| Formula | Symmetry | System | Method | Remark | Calculated bandgap [eV] | experiment |
|---|---|---|---|---|---|---|
| V2WSiGe5 | P1 | -3.6% uniaxial strain along [010] | r²SCAN+rVV10 | - | 0.00 | - |
| trigonal MoPtSe<sub>2</sub>Te<sub>2</sub> | P-3m1 | - | HSE06 hybrid DFT | - | 0.00 | - |
| Zr5S4Se6 | P3m1 | - | vdW-DF-cx | - | 0.36 | - |
| Na3GaI4 | I4/mmm | -3% uniaxial strain along [110] | HSE06 hybrid DFT | - | 2.60 | - |
| trigonal MgCd<sub>5</sub>S<sub>2</sub>Te<sub>4</sub> | P3m1 | - | HSE06 hybrid DFT | - | 1.07 | - |
| Rn | P63/mmc | - | HSEsol | - | 5.99 | - |
| orthorhombic Co<sub>4</sub>Ni | Immm | - | r2SCAN meta-GGA | - | 0.00 | - |
| ScCu3O6 | Cmmm | -1% uniaxial strain along [010] | optB88-vdW | - | 0.00 | - |
| triclinic Cd<sub>3</sub>ZnTe<sub>2</sub>Se<sub>2</sub> | P1 | - | vdW-DF | - | 0.92 | - |
| Ga8N2AsP3Sb2 | C2 | - | r²SCANh | - | 1.59 | - |
| monoclinic Ge<sub>6</sub>Si<sub>5</sub>C<sub>3</sub> | Cm | at 8 GPa | HSE06 hybrid DFT | doubtful | 0.22 | - |
| orthorhombic ordered SnSe<sub>0.5</sub>Te<sub>0.5</sub> | Pmn2<sub>1</sub> | on the lattice of Ge2SeTe | mTASK | - | 0.00 | - |
| In2GaP2As | Imm2 | - | DFT-LDA | - | 0.37 | - |
| monoclinic Ge<sub>6</sub>H<sub>22</sub>N<sub>2</sub>O<sub>6</sub>P<sub>2</sub> | P2<sub>1</sub>/c | - | PBE0 | - | 5.48 | - |
| orthorhombic AlMo<sub>5</sub> | Cmmm | - | HSEsol | - | 0.00 | - |
| cubic iron platinum | Pm-3m | - | r2SCAN meta-GGA | not the ground state | 0.00 | FePt (P4/mmm): band gap = 0 eV (metallic, no gap) |
| tetragonal InAl<sub>4</sub>PSb<sub>4</sub> | I-4 | - | GW (G0W0@HSE06) | - | 1.84 | - |
| monoclinic ZrPtS<sub>4</sub> | P2/m | +2% biaxial strain in the (100) plane | r²SCAN+D3(BJ) | - | 0.82 | - |
| rhombohedral Cd<sub>7</sub>BeSeTe<sub>7</sub> | R3m | - | DFT (PBEsol) | - | 0.38 | - |
| Ba2GdSbO6 | Fm-3m | - | r2SCAN meta-GGA | - | 4.57 | band gap = 4.46 eV (UV-Vis reflectance) |
| orthorhombic SrGd<sub>2</sub>NiO<sub>5</sub> | Immm | on the lattice of BaGd2NiO5 | PBEsol+DMFT | 4f levels left out | 2.46 | - |
| monoclinic Au<sub>2</sub>Al<sub>2</sub>GeO<sub>6</sub> | C2/m | - | optB88-vdW | - | 0.85 | - |
| monoclinic Cu<sub>2</sub>InAlO<sub>4</sub> | P2/m | at 1.5 GPa | DFT (PBEsol) | - | 1.10 | - |
| tetragonal Rb<sub>2</sub>NiF<sub>5</sub> | P4/mmm | spins alternating (110) planes | HSE06 hybrid DFT | - | 2.85 | - |
| hexagonal HfCuPb | P6<sub>3</sub>/mmc | - | r²SCAN-L | - | 0.00 | - |
| orthorhombic GePb<sub>3</sub> | Pmmn | - | DFT-LDA | - | 0.00 | - |
| cubic ReSTe | F-43m | -1.5% uniaxial strain along [110] | SCAN0 | - | 1.12 | - |
| cubic triuranium silicide | Pm-3m | - | MS-PBEl | - | 0.00 | U3Si (phase not stated): band gap = 0 eV (metallic, no gap) |
| tetragonal KNaTl<sub>2</sub>Cl<sub>8</sub> | I-4 | -3% uniaxial strain along [100] | HSE06 hybrid DFT | - | 3.44 | - |
| beta-diplatinum silicide | - | +1.5% shear strain between [1-100] and [11-20] | mBEEF | - | 0.00 | - |
| tetragonal Sr<sub>2</sub>TaNbN<sub>2</sub>O<sub>4</sub> | I4 | - | PBEsol+DMFT | - | 2.23 | - |
| Sc2Ti6N | Fm-3m | +3% uniaxial strain along [001] | HSE06 hybrid DFT | - | 0.00 | - |